First-principles data

Bi₂CdMgK₂ (space group P-4m2) by GW (G0W0 from r2SCAN) => computed band gap 0.55 eV
Mg₃N₂ (space group R-3c), +0.5% [0001] uniaxial strain by HSE => computed band gap 2.31 eV [measured: unstrained Mg3N2 (Ia-3): band gap 2.8 eV]
AgCN (space group R3m) by revM06 => computed lowest direct bandgap 6.995 eV
BiCaKI₆ (space group P312) by HSE => computed band gap 3.65 eV
AlGa₅P₆ (space group P3m1) by r²SCAN => static dielectric constant 11.1
K₂RbP (space group Fm-3m) by RPA@r2SCAN => formation energy -0.30 eV/atom
GeS2 (space group Fdd2), -1.6% uniaxial strain along [010] by GGA-PBEsol => cell volume per atom 27.1 Å^3/atom [measured: unstrained GeS2 (Fdd2): volume 24.82 Å³/atom (diffraction)]
GaZnHfMg (space group Pmmm) by r2SCAN+SOC => DOS near EF (about ±0.2 eV) 0.311 states/eV per atom, average Fermi velocity 6.585 10⁵ m/s
SrIrNiZn (space group R3m) by r²SCAN => ρ(300 K) 21.1 μΩ-cm
CuCaF₆ (space group R-3), +0.8% biaxial strain parallel to (0001) by r²SCAN (remark: doubtful: two programs disagree under PBEsol) => lattice parameter along the a axis 5.056 Å
Ga₃MgSr (space group I-4m2) by DFT-LDA => DOS near EF (about ±0.2 eV) 0.260 states/eV per atom
Ni₂Co₄ScLaC₂ (space group I4/mmm) by r²SCAN => DOS near EF (about ±0.4 eV) 0.634 states/eV per atom, highest zone-center phonon frequency of the computed cell 652.8 cm⁻¹